{"compound": "Rh", "space_group": "Fm-3m", "method": "BEEF-vdW", "aggregate shear modulus [GPa]": 141, "isotropic Young's modulus [GPa]": 352, "isotropic Poisson's ratio": 0.251, "elastic constant C11 [GPa]": 375, "elastic constant C12 [GPa]": 166, "elastic constant C13 [GPa]": 166, "experiment": "shear modulus 147 GPa (fcc, 298 K, annealed), Young's modulus 378 GPa, Poisson's ratio 0.27, C11 413 GPa (fcc, 300 K), C12 194 GPa (fcc, 300 K)"}
{"compound": "B1 CaTe", "method": "r²SCAN0", "aggregate shear modulus [GPa]": 27.1, "isotropic Young's modulus [GPa]": 66.5, "isotropic Poisson's ratio": 0.226, "elastic constant C11 [GPa]": 91.4, "elastic constant C12 [GPa]": 15.1, "elastic constant C13 [GPa]": 15.1}
{"compound": "C15 ZrMo2", "space_group": "Fd-3m", "method": "rVV10", "aggregate shear modulus [GPa]": 59.6, "isotropic Young's modulus [GPa]": 162, "isotropic Poisson's ratio": 0.356, "elastic constant C11 [GPa]": 256, "elastic constant C12 [GPa]": 152, "elastic constant C13 [GPa]": 152, "experiment": "shear modulus 66.1 GPa (longitudinal and transverse sound velocities)"}
{"compound": "B1 CeS", "method": "r²SCAN+D3", "aggregate shear modulus [GPa]": 46.3, "isotropic Young's modulus [GPa]": 116, "isotropic Poisson's ratio": 0.251, "elastic constant C11 [GPa]": 208, "elastic constant C12 [GPa]": 12.3, "elastic constant C13 [GPa]": 12.3}
{"compound": "zinc-blende GaSb", "space_group": "F-43m", "method": "HSEsol", "aggregate shear modulus [GPa]": 37.1, "isotropic Young's modulus [GPa]": 91.8, "isotropic Poisson's ratio": 0.236, "elastic constant C11 [GPa]": 92.7, "elastic constant C12 [GPa]": 40.7, "elastic constant C13 [GPa]": 40.7, "experiment": "shear modulus 35.4 GPa (zincblende, isotropic polycrystal average), Young's modulus 85 GPa (polycrystal, 298 K), Poisson's ratio 0.3 (sphalerite), C11 88.4 GPa (at 298 K, from ultrasonic wave velocities), C12 40.23 GPa (single crystal, 300 K)"}
{"compound": "orthorhombic Fe₇C₃", "space_group": "Pnma, no. 62", "method": "PBE+D3", "aggregate shear modulus [GPa]": 104, "isotropic Young's modulus [GPa]": 277, "isotropic Poisson's ratio": 0.325, "elastic constant C11 [GPa]": 386, "elastic constant C12 [GPa]": 183, "elastic constant C13 [GPa]": 190}
{"compound": "B2 YMg", "space_group": "Pm3̄m, no. 221", "method": "BLYP", "aggregate shear modulus [GPa]": 17.7, "isotropic Young's modulus [GPa]": 46.1, "isotropic Poisson's ratio": 0.299, "elastic constant C11 [GPa]": 47.2, "elastic constant C12 [GPa]": 33.8, "elastic constant C13 [GPa]": 33.8, "experiment": "shear modulus 26.8 GPa (Voigt average from measured stiffnesses), C11 53.3 GPa, C12 36.4 GPa"}
{"compound": "cubic TlMnCl₃", "method": "r2SCAN", "aggregate shear modulus [GPa]": 19.3, "isotropic Young's modulus [GPa]": 49.7, "isotropic Poisson's ratio": 0.289, "elastic constant C11 [GPa]": 67.6, "elastic constant C12 [GPa]": 25.1, "elastic constant C13 [GPa]": 25.1}
{"compound": "scheelite LiYF₄", "method": "revPBE", "aggregate shear modulus [GPa]": 31.0, "isotropic Young's modulus [GPa]": 81.0, "isotropic Poisson's ratio": 0.307, "elastic constant C11 [GPa]": 109, "elastic constant C12 [GPa]": 42.5, "elastic constant C13 [GPa]": 49.0, "experiment": "shear modulus 32 GPa, Young's modulus 75 GPa (tetragonal, single crystal, 300 K), Poisson's ratio 0.32, C11 121 GPa (single crystal), C12 60.9 GPa (tetragonal, single crystal, 298 K), C13 52.6 GPa (tetragonal, single crystal, 298 K)"}
{"compound": "CaTi2O4-type MgCr₂O₄", "method": "BLYP", "aggregate shear modulus [GPa]": 82.9, "isotropic Young's modulus [GPa]": 214, "isotropic Poisson's ratio": 0.292, "elastic constant C11 [GPa]": 322, "elastic constant C12 [GPa]": 107, "elastic constant C13 [GPa]": 67.1}
{"compound": "γ-CuBr", "space_group": "F4̄3m, no. 216", "method": "revTPSS", "aggregate shear modulus [GPa]": 9.71, "isotropic Young's modulus [GPa]": 27.3, "isotropic Poisson's ratio": 0.405, "elastic constant C11 [GPa]": 54.9, "elastic constant C12 [GPa]": 44.3, "elastic constant C13 [GPa]": 44.3, "experiment": "C11 43.5 GPa, C12 34.9 GPa"}
{"compound": "wolframite-type InNbO₄", "method": "BLYP", "aggregate shear modulus [GPa]": 56.9, "isotropic Young's modulus [GPa]": 152, "isotropic Poisson's ratio": 0.333, "elastic constant C11 [GPa]": 224, "elastic constant C12 [GPa]": 117, "elastic constant C13 [GPa]": 124}
{"compound": "CoCO3", "space_group": "R-3c", "method": "PBE+U", "aggregate shear modulus [GPa]": 52.5, "isotropic Young's modulus [GPa]": 136, "isotropic Poisson's ratio": 0.300, "elastic constant C11 [GPa]": 229, "elastic constant C12 [GPa]": 97.8, "elastic constant C13 [GPa]": 68.9}
{"compound": "rhombohedral Bi", "method": "BLYP", "aggregate shear modulus [GPa]": 6.24, "isotropic Young's modulus [GPa]": 16.3, "isotropic Poisson's ratio": 0.306, "elastic constant C11 [GPa]": 48.6, "elastic constant C12 [GPa]": 16.1, "elastic constant C13 [GPa]": 9.6, "experiment": "shear modulus 12.16 GPa (slowly cooled), Young's modulus 32.5 GPa (polycrystal, 298 K), Poisson's ratio 0.33 (293 K, isotropic solid), C11 62.8 GPa (trigonal, single crystal, 293 K), C12 24.9 GPa (single crystal, 295 K), C13 24.9 GPa (290 K, ultrasonic pulse echo overlap)"}
{"compound": "Ni3V2O8", "space_group": "Cmce", "method": "BLYP", "aggregate shear modulus [GPa]": 59.9, "isotropic Young's modulus [GPa]": 154, "isotropic Poisson's ratio": 0.287, "elastic constant C11 [GPa]": 188, "elastic constant C12 [GPa]": 73.6, "elastic constant C13 [GPa]": 83.0}
{"compound": "zinc-blende CdS", "space_group": "F4̄3m, no. 216", "method": "rVV10", "aggregate shear modulus [GPa]": 15.2, "isotropic Young's modulus [GPa]": 41.7, "isotropic Poisson's ratio": 0.375, "elastic constant C11 [GPa]": 66.4, "elastic constant C12 [GPa]": 49.9, "elastic constant C13 [GPa]": 49.9, "experiment": "CdS (P63mc): Young's modulus 42 GPa; CdS (hexagonal, P63mc): shear modulus 15 GPa (polycrystal, 293 K), Poisson's ratio 0.38 (polycrystal, 293 K)"}
{"compound": "CuCrO₂", "space_group": "R3̄m, no. 166", "method": "r²SCAN0", "aggregate shear modulus [GPa]": 63.5, "isotropic Young's modulus [GPa]": 171, "isotropic Poisson's ratio": 0.346, "elastic constant C11 [GPa]": 273, "elastic constant C12 [GPa]": 85.4, "elastic constant C13 [GPa]": 130, "experiment": "C11 242 GPa (experimental value quoted from Aktas et al.)"}
{"compound": "HgIn₂Te₄", "space_group": "I4̄2m, no. 121", "method": "r²SCAN+D4", "aggregate shear modulus [GPa]": 14.7, "isotropic Young's modulus [GPa]": 37.7, "isotropic Poisson's ratio": 0.281, "elastic constant C11 [GPa]": 41.8, "elastic constant C12 [GPa]": 27.2, "elastic constant C13 [GPa]": 20.7, "experiment": "C11 43.1 GPa (defect stannite, single crystal, 77 K or room temperature, ultrasonic pulse superposition), C12 25.4 GPa (defect stannite, single crystal, ultrasonic pulse superposition), C13 21.8 GPa (defect stannite, single crystal, ultrasonic pulse superposition)"}
{"compound": "Be₃Al₂Si₆O₁₈", "space_group": "P6/mcc, no. 192", "method": "PBEsol", "aggregate shear modulus [GPa]": 72.3, "isotropic Young's modulus [GPa]": 191, "isotropic Poisson's ratio": 0.319, "elastic constant C11 [GPa]": 291, "elastic constant C12 [GPa]": 127, "elastic constant C13 [GPa]": 119, "experiment": "shear modulus 79.15 GPa (beryl, single crystal, 298 K, sample of density 2.698 g/cm3, Hill average from single-crystal elastic constants, ultrasonic pulse), Poisson's ratio 0.309 (beryl, single crystal, 298 K, sample of density 2.698 g/cm3, Hill average from single-crystal elastic constants, ultrasonic pulse), C11 280 GPa (beryl, single crystal, adiabatic), C12 128.9 GPa (hexagonal, single crystal, 298 K), C13 118.5 GPa (hexagonal, single crystal, 298 K)"}
{"compound": "CeRhAs", "space_group": "Pnma, no. 62", "method": "r²SCAN+D4", "aggregate shear modulus [GPa]": 33.6, "isotropic Young's modulus [GPa]": 91.2, "isotropic Poisson's ratio": 0.358, "elastic constant C11 [GPa]": 112, "elastic constant C12 [GPa]": 56.6, "elastic constant C13 [GPa]": 77.3}
{"compound": "Ti₂AlC MAX phase", "space_group": "P6₃/mmc, no. 194", "method": "optB86b-vdW", "aggregate shear modulus [GPa]": 117, "isotropic Young's modulus [GPa]": 275, "isotropic Poisson's ratio": 0.178, "elastic constant C11 [GPa]": 310, "elastic constant C12 [GPa]": 63.9, "elastic constant C13 [GPa]": 63.8, "experiment": "shear modulus 118 GPa (polycrystal, ultrasonic speeds of sound), Young's modulus 277 GPa (MAX phase), Poisson's ratio 0.169 (300 K, resonant ultrasound spectroscopy)"}
{"compound": "wurtzite GaN", "method": "r2SCAN", "aggregate shear modulus [GPa]": 112, "isotropic Young's modulus [GPa]": 280, "isotropic Poisson's ratio": 0.253, "elastic constant C11 [GPa]": 347, "elastic constant C12 [GPa]": 122, "elastic constant C13 [GPa]": 91.9, "experiment": "shear modulus 120 GPa (isotropic average), Young's modulus 305 GPa (hexagonal, Voigt average of measured single-crystal stiffnesses), Poisson's ratio 0.23 (wurtzite), C11 390 GPa (single crystal, 300 K), C12 145 GPa (wurtzite), C13 106 GPa (wurtzite, single crystal, bulk)"}
{"compound": "rock-salt SnTe", "space_group": "Fm3̄m, no. 225", "method": "MS2", "aggregate shear modulus [GPa]": 29.3, "isotropic Young's modulus [GPa]": 72.0, "isotropic Poisson's ratio": 0.230, "elastic constant C11 [GPa]": 132, "elastic constant C12 [GPa]": 0.6, "elastic constant C13 [GPa]": 0.6, "experiment": "shear modulus 19.7 GPa (ultrasonic pulse echo), Young's modulus 51.2 GPa (ultrasonic pulse echo), Poisson's ratio 0.267 (isotropic average of measured elastic constants), C11 109.3 GPa (cubic, 293 K), C12 2.1 GPa (298 K)"}
{"compound": "chalcopyrite CuInTe₂", "method": "r²SCAN0", "aggregate shear modulus [GPa]": 22.8, "isotropic Young's modulus [GPa]": 59.3, "isotropic Poisson's ratio": 0.301, "elastic constant C11 [GPa]": 68.6, "elastic constant C12 [GPa]": 40.3, "elastic constant C13 [GPa]": 40.2, "experiment": "Young's modulus 64 GPa (chalcopyrite, ultrasound), Poisson's ratio 0.313"}
{"compound": "rock-salt NaCl", "method": "BEEF-vdW", "aggregate shear modulus [GPa]": 15.3, "isotropic Young's modulus [GPa]": 37.9, "isotropic Poisson's ratio": 0.236, "elastic constant C11 [GPa]": 49.4, "elastic constant C12 [GPa]": 11.1, "elastic constant C13 [GPa]": 11.1, "experiment": "shear modulus 14.8 GPa (isotropic-solid value), Young's modulus 40 GPa (rock salt), Poisson's ratio 0.26 (rocksalt), C11 49 GPa (NaCl structure, 298 K, adiabatic), C12 13 GPa"}
{"compound": "pyrochlore-type La₂Zr₂O₇", "method": "LDA", "aggregate shear modulus [GPa]": 92.1, "isotropic Young's modulus [GPa]": 236, "isotropic Poisson's ratio": 0.282, "elastic constant C11 [GPa]": 293, "elastic constant C12 [GPa]": 124, "elastic constant C13 [GPa]": 124, "experiment": "shear modulus 94.2 GPa (pyrochlore, ceramic, 298 K, fully dense value, ultrasonic pulse-echo), Young's modulus 204.6 GPa (polycrystal, 98.75% dense, ultrasonic reflection), Poisson's ratio 0.268 (pyrochlore, 298 K, ultrasonic pulse-echo)"}
{"compound": "InVO₄-III", "method": "MS2", "aggregate shear modulus [GPa]": 43.0, "isotropic Young's modulus [GPa]": 110, "isotropic Poisson's ratio": 0.280, "elastic constant C11 [GPa]": 208, "elastic constant C12 [GPa]": 65.7, "elastic constant C13 [GPa]": 75.2}
{"compound": "Ca₂CuO₃", "space_group": "Immm, no. 71", "method": "r2SCAN", "aggregate shear modulus [GPa]": 70.8, "isotropic Poisson's ratio": 0.263, "elastic constant C11 [GPa]": 194, "elastic constant C12 [GPa]": 38.1, "elastic constant C13 [GPa]": 51.8, "elastic constant C33 [GPa]": 277}
{"compound": "calcite-type CdCO₃", "method": "vdW-DF3-opt2", "aggregate shear modulus [GPa]": 34.6, "isotropic Young's modulus [GPa]": 93.3, "isotropic Poisson's ratio": 0.347, "elastic constant C11 [GPa]": 186, "elastic constant C12 [GPa]": 96.8, "elastic constant C13 [GPa]": 77.8}
{"compound": "antifluorite Mg₂Pb", "method": "revTPSS", "aggregate shear modulus [GPa]": 24.7, "isotropic Young's modulus [GPa]": 61.3, "isotropic Poisson's ratio": 0.242, "elastic constant C11 [GPa]": 67.6, "elastic constant C12 [GPa]": 25.6, "elastic constant C13 [GPa]": 25.6, "experiment": "shear modulus 28.3 GPa, Young's modulus 68.2 GPa, Poisson's ratio 0.21, C11 71.7 GPa, C12 22.1 GPa"}
{"compound": "half-Heusler HfCoSb", "space_group": "F4̄3m, no. 216", "method": "vdW-DF3-opt2", "aggregate shear modulus [GPa]": 84.7, "isotropic Young's modulus [GPa]": 214, "isotropic Poisson's ratio": 0.261, "elastic constant C11 [GPa]": 286, "elastic constant C12 [GPa]": 80.9, "elastic constant C13 [GPa]": 80.9, "experiment": "Young's modulus 192 GPa (half-Heusler, polycrystal, spark plasma sintered, PEM)"}
{"compound": "åkermanite (Ca₂MgSi₂O₇)", "method": "AM05", "aggregate shear modulus [GPa]": 31.5, "isotropic Young's modulus [GPa]": 84.2, "isotropic Poisson's ratio": 0.337, "elastic constant C11 [GPa]": 136, "elastic constant C12 [GPa]": 88.3, "elastic constant C13 [GPa]": 45.8, "experiment": "C11 175 GPa (295 K, piezoelectric resonance), C13 66 GPa (295 K, piezoelectric resonance)"}